DFT results

AlTiN₂ [R-3m, rhombohedral] | r²SCAN | formation energy: -1.6 eV atom⁻¹
Ti₄C₃Cl [P6₃/mmc, hexagonal] | r²SCAN | formation energy: -1.1 eV atom⁻¹
Sr₂ScHf₂ON₄ [R3m, rhombohedral] | r²SCAN | formation energy: -2.0 eV atom⁻¹
CsNdTeSe [R3m, rhombohedral] | r²SCAN | formation energy: -1.8 eV atom⁻¹
W5NiSi10P20 [Cmc21] | r2SCAN+rVV10 | formation energy: -0.3 eV atom⁻¹
WO(PO₄)F [Cmcm, orthorhombic] | HSE06+D3 | formation energy: -2.2 eV atom⁻¹
InAlN2 [Pna21] | r²SCAN | formation energy: -0.9 eV atom⁻¹
gamma′-NbCo₃ | r²SCAN | formation energy: 0.0 eV atom⁻¹ [experimental value: NbCo3 (phase not stated): formation enthalpy -14.1 kcal/mol (298 K)]
LaSCl [F-43m] | r2SCAN+rVV10 | formation energy: -2.6 eV atom⁻¹
Na₂(NO₂)(NO₃) [C2, monoclinic] | r²SCAN | formation energy: -0.9 eV atom⁻¹
LiLa₂BiO₆ [P2₁/c, monoclinic] | r²SCAN | formation energy: -2.6 eV atom⁻¹
Y₆AgAu₂Al₃O₁₅ [P-62m, hexagonal] | r²SCAN | formation energy: -3.1 eV atom⁻¹
La₂Zn₂SbAsO₂ [R3m, rhombohedral] | HSE06 | formation energy: -1.9 eV atom⁻¹
W₃Ni₄Pt₂ [P2₁/m, monoclinic] | r²SCAN | formation energy: -0.1 eV atom⁻¹
Ba₃Fe₂O₇ [Ccce, orthorhombic] | r2SCAN+U | formation energy: -2.3 eV atom⁻¹
KLiTa₄Te₃ [P4/mmm, tetragonal] | r²SCAN | formation energy: -0.6 eV atom⁻¹
Cu₅Al [P-62m, hexagonal] | r²SCAN | formation energy: -0.1 eV atom⁻¹
Ac3GaO [Pm-3m] | r²SCAN | formation energy: -1.3 eV atom⁻¹
Zr₉N₁₁ [P2/m, monoclinic] | r²SCAN | formation energy: -1.8 eV atom⁻¹
Ti₂TaW₂C₅ [P6₃/mmc, hexagonal] | r²SCAN | formation energy: -0.6 eV atom⁻¹
Hf₅Pb₂C₃ [I4/mmm, tetragonal] | r²SCAN | formation energy: -0.6 eV atom⁻¹
HfZrO4 [P21] | r²SCAN | formation energy: -3.8 eV atom⁻¹
Na₂GeO₃ (sodium metagermanate) [P3₁, trigonal] | PBEsol | formation energy: -1.8 eV atom⁻¹
Li₁₃Zn₁₁N₁₂ [P1, triclinic] | r²SCAN | formation energy: -0.4 eV atom⁻¹
Ba3TiSnS7 [P63] | r2SCAN+rVV10 | formation energy: -1.8 eV atom⁻¹
Fe₈Pt [I4/mmm, tetragonal] | r²SCAN | formation energy: -0.1 eV atom⁻¹
Zr₃Be₂Pb₂Si₂ [P-3m1, trigonal] | r²SCAN | formation energy: -0.5 eV atom⁻¹
NaCuIn₂S₄ [I-42m, tetragonal] | r2SCAN+rVV10 | formation energy: -0.8 eV atom⁻¹
NaW₄Si₉P₁₅ [P-3m1, trigonal] | r2SCAN+rVV10 | formation energy: -0.3 eV atom⁻¹
LiAlO2 [P41212] | r²SCAN | formation energy: -3.0 eV atom⁻¹ [experimental value: formation enthalpy -1190 kJ/mol (298 K, Kubaschewski's thermochemical tables)]
Cu₂GeSe₂S [Imm2, orthorhombic] | r²SCAN | formation energy: -0.3 eV atom⁻¹
Ta2Se [P4/ncc] | r2SCAN+D4 | formation energy: -0.5 eV atom⁻¹